{"formula": "Zr2TiN2", "sg": "Immm", "xc": "r2SCAN", "cell volume per atom [Å³/atom]": 13.4}
{"formula": "Cd2 K1 P3 Zn2", "sg": "R-3m", "xc": "r2SCAN", "cell volume per atom [Å³/atom]": 22.4}
{"formula": "ScVO4", "sg": "Cmcm", "xc": "r²SCAN+U", "cell volume per atom [Å³/atom]": 13.0, "lab value": "ScVO4 (I41/amd): volume 11.79 Å³/atom (296 K, diffraction)"}
{"formula": "Ge1 In2 Se1", "sg": "I-42d", "xc": "r²SCAN+rVV10", "cell volume per atom [Å³/atom]": 29.2}
{"formula": "Ba6 O18 Pt1 Ti5", "sg": "P3m1", "xc": "r²SCAN+rVV10", "cell volume per atom [Å³/atom]": 13.2}
{"formula": "Cd4SiS6", "sg": "Cc", "xc": "HSE06", "cell volume per atom [Å³/atom]": 23.7, "lab value": "volume 22.78 Å³/atom (diffraction)"}
{"formula": "Al1 C3 Mo2 Nb2", "sg": "P6_3/mmc", "xc": "LDA", "cell volume per atom [Å³/atom]": 12.0}
{"formula": "Al2 Se2 Te1", "sg": "R-3m", "xc": "r²SCAN+rVV10", "cell volume per atom [Å³/atom]": 23.3}
{"formula": "Ag1 Al1 Sc2", "sg": "P4/mmm", "xc": "r2SCAN", "cell volume per atom [Å³/atom]": 19.7}
{"formula": "HfZr4N6", "sg": "Cmcm", "xc": "r2SCAN", "cell volume per atom [Å³/atom]": 12.2}
{"formula": "Ba2 S3", "sg": "I4_1md", "xc": "r2SCAN", "cell volume per atom [Å³/atom]": 29.2}
{"formula": "Ba8Bi15VO48", "sg": "P312", "xc": "r2SCAN", "cell volume per atom [Å³/atom]": 17.3}
{"formula": "Sb2 Se2 Te1", "sg": "R-3m", "case": "spin-paired calculation", "xc": "r²SCAN+rVV10", "cell volume per atom [Å³/atom]": 29.1, "lab value": "Sb2 Se2 Te1 (R3m): volume 28.79 Å³/atom (diffraction)"}
{"formula": "As1 Bi1 In2", "sg": "I-42d", "xc": "r²SCAN+rVV10", "cell volume per atom [Å³/atom]": 32.6}
{"formula": "As2 Mn1 Ru1", "sg": "Pmc2_1", "xc": "r2SCAN", "cell volume per atom [Å³/atom]": 15.6}
{"formula": "BaMg4Ge3", "sg": "P4/mmm", "xc": "r2SCAN", "cell volume per atom [Å³/atom]": 23.4}